We ran DFT-r2SCAN on ErPdGa [Pnma] (remark: 4f moments left out) and found that its magnetic moment is 0.0 μB/atom.
We ran DFT (LDA) on SrAu2Ge2 [I4/mmm] and found that its magnetic moment is 0.0 μB/atom.
When Ba1 Ge3 Pd1 [I4mm, no. 107] is calculated with DFT-r2SCAN, the density is 7.02 g/cm³, the energy above competing phases is -38 meV/atom, the cohesive energy is 4.14 eV/atom and the states at Fermi level is 0.35 per eV per atom.
When Ba1 O5 Pd1 Pr2 [P4/mbm, no. 127] is calculated with DFT-r2SCAN, the bulk modulus is 131 GPa.
We ran DFT-r2SCAN on La3RuTl [Pnma] and found that its shear modulus is 18 GPa and its Young's modulus is 49 GPa.
When the (112) face of Cu1 Hf1 Si1 [Pnma, no. 62] is calculated with DFT-r2SCAN, the work function is 4.3 eV.
When K2 S2 Se1 Si1 [C2/m, no. 12] is calculated with r²SCAN+rVV10, the volume is 28 Å³/atom.
When As2 Ce1 Li1 Zn1 [P3m1, no. 156] is calculated with r²SCAN+rVV10, the shear modulus is 45 GPa and the Young's modulus is 109 GPa.
We ran DFT-r2SCAN on Ba1 O6 Pb1 Ti2 [I4mm, no. 107] and found that its magnetic moment is 0.0 μB/atom.
When Ag1 Al1 Cr4 Se8 [F-43m, no. 216] is calculated with DFT-r2SCAN, the density is 5.38 g/cm³, the energy above competing phases is -15 meV/atom and the cohesive energy is 3.72 eV/atom.
When the (0001) face of I2 Sc2 Te1 [R-3m, no. 166] is calculated with r²SCAN+D4, the work function is 3.6 eV.
When the (11-1) face of Cs3 Fe1 O3 [P21/c, no. 14] is calculated with DFT-r2SCAN, the surface energy is 0.2 J/m2.
When B1 PbSe (start: HSE06) is calculated with GW (G0W0 from HSE06), the computed band gap is 0.9 eV. In experiments on PbSe (Fm-3m), the band gap is 0.26 eV (halite, 298 K).
When Ba3 Ca1 Nb2 O9 [P-3m1, no. 164] is calculated with DFT-r2SCAN, the formation energy is -3.3 eV/atom.
When the (110) surface of double perovskite Ba2MnMoO6 [Fm-3m] is calculated with r²SCAN+U, the adsorption energy of H on an anion is -0.94 eV.
When In2 Te1 [P-3m1, no. 164] is calculated with r²SCAN+rVV10, the density is 6.53 g/cm³, the energy above competing phases is 23 meV/atom, the cohesive energy is 2.85 eV/atom and the states at Fermi level is 0.32 per eV per atom. When In2 Te1 (phase not stated) is measured, the density is 6.47 g/cm³.
When Cr1 Ga1 Te3 [R-3, no. 148] is calculated with r²SCAN+rVV10 (remark: the magnetic order is undecided), the largest atomic moment is 3.16 μB, the magnetisation is 0.24 T, the size of the spin polarisation at Fermi level is 91 % and the lead of parallel spins over the best other order is 2 meV per magnetic atom.
We ran r²SCAN+rVV10 on the (2-1-12) face of C1 Hf6 O1 [P-31c, no. 163] and found that its work function is 4.1 eV.
When Bi1 S2 [C2/m, no. 12] is calculated with r²SCAN+rVV10 (remark: no self-trapped carrier was found), the hole self-trapping energy is 0.00 eV.
We ran DFT-r2SCAN on the (110) face of Cd1 Te1 and found that its ionization potential is 5.5 eV. Measurements on it find an ionisation energy of 5.8 eV ((110) face).
We ran DFT-r2SCAN on Ag1 Hg2 In1 S4 [Cm, no. 8] and found that its density is 6.15 g/cm³, its energy above competing phases is 36 meV/atom and its cohesive energy is 2.62 eV/atom.
We ran DFT-r2SCAN on HoFe6Ge6 [Cmcm] (remark: 4f moments left out) and found that its magnetic moment is 0.0 μB/atom.
When a neutral Zn vacancy in Mg2ZnS3 [Cc] is calculated with DFT-r2SCAN, the change of the net moment by a vacancy is 0.00 μB.
We ran DFT-r2SCAN on H_i in Ge1 Nb1 [P213, no. 198] (remark: with a doubt in its output) and found that its binding energy of one added H atom is 0.35 eV.
We ran DFT-r2SCAN on the (21-1) face of Bi1 In1 O8 Ta2 [P2/c, no. 13] and found that its surface energy is 0.8 J/m2.
When arsenolite (As4O6) [Fd-3m, no. 227] is calculated with DFT-HSE06, the computed band gap is 5.4 eV. As measured, As4O6 (Fd-3m) has a band gap of 4.0 eV (senarmontite type).
We ran DFT-r2SCAN on the (001) face of Ba2 Mo1 O4 [I4/mmm, no. 139] (remark: on (001), next to Ba and O) and found that its barrier to splitting adsorbed H2 in r2SCAN is 0.17 eV, its barrier to splitting gaseous H2 in r2SCAN is 0.068 eV, its energy of H2's fragments side by side in r2SCAN is -0.02 eV and its transition-state energy for splitting H2 in r2SCAN is 0.07 eV.
We ran HSE06+D3 on HgCdTeS [R3m] and found that its magnetic moment is 0.0 μB/atom.
When Bi2Ge3Te6 [R3m] is calculated with r²SCAN+rVV10, the shear modulus is 21 GPa and the Young's modulus is 52 GPa.
When Cs2 Rh3 S6 [C2/m, no. 12] is calculated with DFT-r2SCAN, the shear modulus is 23 GPa and the Young's modulus is 61 GPa.
When Bi4 Ge1 S7 [P-3m1, no. 164] is calculated with DFT-r2SCAN, the distance from the electrons' edge to the other spin's is 0.00 eV, the electrons' distance to the next band at their edge is 0.13 eV, the holes' least distance to the next band, among the states near their edge is 0.04 eV, the hole mass in the lightest direction is 0.39 mₑ, the hole mass in the heaviest direction is 0.88 mₑ and the distance from the holes' edge to the other spin's is 0.00 eV.
We ran DFT-r2SCAN on the (11-20) face of Ba5 Cr5 O14 [P-3m1, no. 164] and found that its surface energy is 0.8 J/m2.